Crystal, Space group, Functional, Remark, Result, expt.
trigonal Ca₂SbCl, P3m1, GGA-PBEsol, -, Hill shear modulus 9.38 GPa; E_Hill 25.45 GPa; elastic modulus C11 46.52 GPa; elastic modulus C12 20.48 GPa; elastic modulus C13 20.40 GPa, -
orthorhombic Ga₄AlSb₅, Imm2, PET-OMat-S (machine-learned potential), -, Hill shear modulus 29.66 GPa; E_Hill 73.38 GPa; Poisson's ratio (Voigt–Reuss–Hill average) 0.237; Vickers hardness predicted by an empirical model 4.479 GPa; v_L (polycrystal) 4.127 km s⁻¹; polycrystalline shear wave velocity 2.423 km s⁻¹, -
zinc-blende ZnS, F-43m, GGA-PBE, -, Hill shear modulus 33.74 GPa; E_Hill 87.18 GPa; elastic modulus C11 98.37 GPa; elastic modulus C12 55.48 GPa; elastic modulus C44 45.73 GPa; Poisson's ratio (Voigt–Reuss–Hill average) 0.292, "shear modulus = 32.3 GPa (sphalerite, isotropic polycrystalline average), Young's modulus = 74.5 GPa (zinc blende), C11 = 98.1 GPa (zinc blende), C12 = 65.3 GPa (single crystal, 300 K), C44 = 46.3 GPa (zinc blende), Poisson's ratio = 0.31 (sphalerite, isotropic polycrystal average)"
monoclinic TaNbAl₆, C2/m, SevenNet-0 (machine-learned potential), -, Hill shear modulus 27.03 GPa; E_Hill 75.76 GPa, -
monoclinic Ge₂SnN₄, P2₁/m, PET-MAD-S 1.6+D3(BJ) (machine-learned potential), -, Hill shear modulus 58.23 GPa; E_Hill 156.2 GPa; Γ-point frequency of the computational cell's topmost phonon branch 903.1 cm^-1, -
trigonal Mg₃ZnCd₂S₃Se₃, P31m, SevenNet-l3i5+D3(BJ) (machine-learned potential), -, Hill shear modulus 15.19 GPa; E_Hill 41.74 GPa; Γ-point frequency of the computational cell's topmost phonon branch 329.5 cm^-1; ΔH_mix relative to MgCdSSe (P3m1) and MgZnSSe (P3m1) -3.504 meV per atom; Poisson's ratio (Voigt–Reuss–Hill average) 0.374; v_L (polycrystal) 4.371 km s⁻¹, -
cubic RbKPtCl₆, F4̄3m, PET-OMat-S (machine-learned potential), -, Hill shear modulus 6.31 GPa; E_Hill 15.91 GPa; Γ-point frequency of the computational cell's topmost phonon branch 324.7 cm^-1; Poisson's ratio (Voigt–Reuss–Hill average) 0.262; v_L (polycrystal) 2.390 km s⁻¹; polycrystalline shear wave velocity 1.358 km s⁻¹, -
SnGe3Se2Te2, Pm, SevenNet-l3i5 (machine-learned potential), -, Hill shear modulus 9.14 GPa; E_Hill 24.92 GPa; Poisson's ratio (Voigt–Reuss–Hill average) 0.364; v_L (polycrystal) 2.745 km s⁻¹; polycrystalline shear wave velocity 1.270 km s⁻¹; Θ_D (elastic) 141.2 K, -
PbCdSeTe, R3m, PET-OMat-S (machine-learned potential), -, Hill shear modulus 15.59 GPa; E_Hill 41.97 GPa; elastic modulus C11 67.91 GPa; elastic modulus C12 36.17 GPa; elastic modulus C13 34.42 GPa; elastic modulus C33 63.07 GPa, -
trigonal Mg₂ZnCd₃SSe₅, P3m1, PET-OMAD-S (machine-learned potential), -, Hill shear modulus 13.89 GPa; E_Hill 38.19 GPa; elastic modulus C11 67.79 GPa; elastic modulus C12 42.55 GPa; elastic modulus C13 37.54 GPa; elastic modulus C33 87.16 GPa, -
orthorhombic WMoIrCo₅, Amm2, PET-OMat-S (machine-learned potential), -, Hill shear modulus 133.1 GPa; E_Hill 340.1 GPa; Poisson's ratio (Voigt–Reuss–Hill average) 0.277; v_L (polycrystal) 5.742 km s⁻¹; polycrystalline shear wave velocity 3.187 km s⁻¹; Θ_D (elastic) 459.8 K, -
orthorhombic TaNb₃P₄, Pmm2, PET-OMat-S (machine-learned potential), -, Hill shear modulus 120.7 GPa; E_Hill 298.8 GPa; Γ-point frequency of the computational cell's topmost phonon branch 405.0 cm^-1; Poisson's ratio (Voigt–Reuss–Hill average) 0.238; v_L (polycrystal) 6.837 km s⁻¹; polycrystalline shear wave velocity 4.010 km s⁻¹, -
monoclinic Mg₃ZnGe₄O₁₂, C2, rigid-ion Morse (force field), -, Hill shear modulus 42.80 GPa; E_Hill 104.2 GPa; Γ-point frequency of the computational cell's topmost phonon branch 919.1 cm^-1; ΔH_mix relative to MgGeO₃ (C2/c) and ZnGeO₃ (C2/c) 8.608 meV per atom; Poisson's ratio (Voigt–Reuss–Hill average) 0.218; v_L (polycrystal) 5.131 km s⁻¹, -
rhombohedral Sc₄O₃S₃, R32, SevenNet-l3i5 (machine-learned potential), -, Hill shear modulus 37.01 GPa; E_Hill 98.98 GPa; elastic modulus C11 162.4 GPa; elastic modulus C12 104.5 GPa; elastic modulus C13 64.78 GPa; elastic modulus C33 134.3 GPa, -
rhombohedral K₃ZnHg₂Sb₃, R32, PET-OMat-S (machine-learned potential), -, Hill shear modulus 12.57 GPa; E_Hill 31.46 GPa; Γ-point frequency of the computational cell's topmost phonon branch 184.6 cm^-1; ΔH_mix relative to KHgSb (P6̄m2) and KZnSb (P6̄m2) 2.740 meV per atom; Poisson's ratio (Voigt–Reuss–Hill average) 0.251; v_L (polycrystal) 2.766 km s⁻¹, -
tetragonal BiAsF₁₀, P4/m, PBE+D3(BJ), -, Hill shear modulus 13.98 GPa; E_Hill 34.02 GPa; Γ-point frequency of the computational cell's topmost phonon branch 741.9 cm^-1; Poisson's ratio (Voigt–Reuss–Hill average) 0.217, -
monoclinic Cd₂As₃P, C2, GGA-PBEsol, -, Hill shear modulus 22.18 GPa; E_Hill 57.38 GPa; Γ-point frequency of the computational cell's topmost phonon branch 361.0 cm^-1; ΔH_mix relative to CdAs₂ (I4122) and CdP₂ (I4122) 9.918 meV per atom; Poisson's ratio (Voigt–Reuss–Hill average) 0.294; v_L (polycrystal) 3.684 km s⁻¹, -
monoclinic Cs₂BiSbO₄, C2, GGA-PBE, -, Hill shear modulus 9.38 GPa; E_Hill 24.10 GPa, -
rhombohedral Pb₄SnS₂Te₃, R3̄m, GGA-PBEsol, -, Hill shear modulus 28.94 GPa; E_Hill 72.95 GPa; elastic modulus C11 87.63 GPa; elastic modulus C12 26.06 GPa; elastic modulus C13 39.71 GPa, -
SrCa3O4, R-3m, rigid-ion Morse (force field), -, Hill shear modulus 58.51 GPa; E_Hill 148.5 GPa; elastic modulus C11 179.5 GPa; elastic modulus C12 60.34 GPa; elastic modulus C13 79.86 GPa; elastic modulus C33 163.2 GPa, -
cubic NaLi₃TiSe₄, P4̄3m, MACE-MPA-0 (machine-learned potential), -, Hill shear modulus 7.32 GPa; E_Hill 19.91 GPa; elastic modulus C11 43.78 GPa; elastic modulus C12 13.51 GPa; elastic modulus C44 4.29 GPa; Γ-point frequency of the computational cell's topmost phonon branch 377.9 cm^-1, -
rhombohedral In₃Ga₂P₄As, R3m, GGA-PBE, doubtful, Hill shear modulus 32.50 GPa; E_Hill 82.75 GPa; elastic modulus C11 105.6 GPa; elastic modulus C12 41.30 GPa; elastic modulus C13 31.85 GPa; elastic modulus C33 125.6 GPa, -
trigonal Cs₂Pb₂Sn₂O₇, P3̄, MACE-MPA-0 (machine-learned potential), -, Hill shear modulus 11.52 GPa; E_Hill 29.93 GPa; elastic modulus C11 60.47 GPa; elastic modulus C12 22.94 GPa; elastic modulus C13 11.99 GPa; elastic modulus C33 28.43 GPa, -
zinc-blende GaP, F-43m, PET-MAD-S 1.6+D3(BJ) (machine-learned potential), -, Hill shear modulus 50.43 GPa; E_Hill 125.3 GPa; elastic modulus C11 126.0 GPa; elastic modulus C12 58.40 GPa; elastic modulus C44 65.94 GPa; Poisson's ratio (Voigt–Reuss–Hill average) 0.242, "shear modulus = 56.5 GPa, Young's modulus = 140 GPa, C11 = 141.2 GPa (cubic ZnS structure), C12 = 62.53 GPa (zincblende, single crystal, 300 K, n-type, 1-8e16 cm-3), C44 = 70 GPa, Poisson's ratio = 0.31 (single crystal)"
monoclinic Zr₂CoNiSi₄, Pm, PET-OMat-S (machine-learned potential), -, Hill shear modulus 66.07 GPa; E_Hill 169.4 GPa, -
Bi3SbSe2Te4, Cm, GGA-PBEsol, -, Hill shear modulus 20.76 GPa; E_Hill 51.51 GPa, -
cubic Ag₃Pt, Pm3̄m, EAM (force field), -, Hill shear modulus 44.21 GPa; E_Hill 120.1 GPa; alloy formation energy referenced to the Fm3̄m phases of silver and platinum 239.8 meV per atom; Poisson's ratio (Voigt–Reuss–Hill average) 0.358; v_L (polycrystal) 3.849 km s⁻¹; polycrystalline shear wave velocity 1.809 km s⁻¹, -
orthorhombic Ta₂W₂CN₃, Fmm2, PET-MAD-S 1.6 (machine-learned potential), -, Hill shear modulus 180.2 GPa; E_Hill 446.0 GPa; Γ-point frequency of the computational cell's topmost phonon branch 621.9 cm^-1; ΔH_mix relative to TaWN₂ (Pmm2) and TaWC₂ (Pmm2) -100.3 meV per atom; Poisson's ratio (Voigt–Reuss–Hill average) 0.237; v_L (polycrystal) 5.834 km s⁻¹, -
cubic perovskite CsCaF₃, Pm3̄m, PW91, -, Hill shear modulus 28.15 GPa; E_Hill 71.28 GPa; elastic modulus C11 100.4 GPa; elastic modulus C12 25.98 GPa; elastic modulus C44 23.34 GPa, "shear modulus = 30.6 GPa (Voigt average of measured elastic constants), C11 = 102 GPa, C12 = 25.3 GPa, C44 = 25.5 GPa"
monoclinic Pb₅S₄Te, C2/m, PET-OMat-S (machine-learned potential), -, Hill shear modulus 24.99 GPa; E_Hill 63.36 GPa; Poisson's ratio (Voigt–Reuss–Hill average) 0.268; v_L (polycrystal) 3.245 km s⁻¹; polycrystalline shear wave velocity 1.827 km s⁻¹; Θ_D (elastic) 197.8 K, -
3R-MoSeS, -, GFN1-xTB (tight binding), doubtful: it relaxed to a cell whose proportions differ from the given one's by over 8%, Hill shear modulus 28.42 GPa; E_Hill 71.73 GPa; elastic modulus C11 140.2 GPa; elastic modulus C12 35.60 GPa; elastic modulus C13 10.98 GPa; elastic modulus C33 80.45 GPa, -
YCuAsP, P4/nmm, PET-OMAD-S (machine-learned potential), -, Hill shear modulus 58.69 GPa; E_Hill 148.1 GPa; elastic modulus C11 198.0 GPa; elastic modulus C12 68.07 GPa; elastic modulus C13 58.75 GPa; elastic modulus C33 169.6 GPa, -